Formula & Symmetry & Case & observed & Functional & Remark & Result \\
\hline
Mg2Cd2SSeTe2 & #25 & +1% (001) biaxial strain, out-of-plane dimension fixed & - & PET-OMat-S (machine-learned potential) & - & ΔE vs. the undeformed cell 1.666 meV atom⁻¹; mean in-plane stress σ$_∥$ (positive = tensile) 0.854 GPa \\
GeSi5N8 & Pm & - & - & PBE0@PBE & - & computed energy gap 6.18 eV \\
trigonal CoPd$_3$Ni$_2$Si$_3$ (cobalt palladium nickel silicide) & P3m1, #156 & - & - & MACE-MPA-0 (machine-learned potential) & - & lowest zone-center optical phonon frequency (negative if imaginary) 34.93 cm^-1 \\
hexagonal ordered PtSb$_{0.5}$As$_{0.5}$ & P$\bar{6}$m2, #187 & - & - & DFT (PBEsol) & - & volume per atom 19.2 Å³/atom \\
hexagonal WReS$_2$Te$_2$ & P$\bar{6}$m2, #187 & - & - & revPBE & - & near-Fermi-level density of states (DOS, window half-width ≈ 0.2 eV) 0.327 states/eV per atom \\
ordered TiSe$_{0.25}$S$_{1.75}$ & - & freestanding sheet & - & r2SCAN meta-GGA & - & work function 5.73 eV \\
orthorhombic MgFeCr$_4$O$_8$ (magnesium iron chromium oxide) & Imm2, #44 & under uniaxial strain of +0.75% in the [100] direction & - & DFT (PBEsol) & doubtful & near-Fermi-level density of states (DOS, window half-width ≈ 0.4 eV) 0.233 states/eV per atom; spin polarization ratio near the Fermi energy -97.61 % \\
rhombohedral HfGe$_4$SiN$_8$ & R3m, #160 & - & - & PET-OMAD-S (machine-learned potential) & - & ΔE$_f$ -0.48 eV atom⁻¹ \\
hexagonal BN & P$\bar{6}$m2, #187 & - & BN (hexagonal (h-BN), P63/mmc): smallest direct gap = 6.4 eV (film, 300 K, photocurrent spectroscopy) & PBE0@PBE & - & computed minimum direct energy gap 6.525 eV \\
hexagonal Mn-Hg-Pb compound Mn$_4$HgPb & P$\bar{6}$m2, #187 & (10$\bar{1}$0)-plane biaxial strain: -1.2% & - & DFT (PBEsol) & - & computed energy gap 0.00 eV \\
cubic NaAgO (sodium silver oxide) & F$\bar{4}$3m, #216 & (001)-plane biaxial strain: -2% & - & DFT (PBEsol) & - & lowest zone-center optical phonon frequency (negative if imaginary) 131.9 cm^-1 \\
trigonal ordered Cs$_{0.5}$Rb$_{0.5}$Cl & P$\bar{3}$m1, #164 & - & - & DFT-LDA & - & computed minimum direct energy gap 4.819 eV \\
hexagonal MoSSe & P$\bar{6}$m2, #187 & under uniaxial strain of -0.5% in the [11$\bar{2}$0] direction & - & r2SCAN+rVV10 & - & effective mass of electrons 0.64 m_e \\
trigonal Ba$_3$ZrNb$_2$O$_9$ (barium zirconium niobium oxide) & P$\bar{3}$m1, #164 & - & - & DFT (PBEsol) & - & volume per atom 13.9 Å³/atom \\
rhombohedral ordered Sn$_{0.5}$Si$_{0.5}$O$_2$ & R$\bar{3}$m, #166 & - & - & rigid-ion Morse (force field) & - & compression modulus 92 GPa \\
trigonal BaGa$_2$H$_2$ (barium gallium hydride) & P$\bar{3}$m1, #164 & under uniaxial strain of +3% in the [0001] direction & - & rev-vdW-DF2 & - & near-Fermi-level density of states (DOS, window half-width ≈ 0.2 eV) 0.067 states/eV per atom; ΔE vs. the undeformed cell 2.427 meV atom⁻¹; uniaxial stress (tension positive) 1.559 GPa \\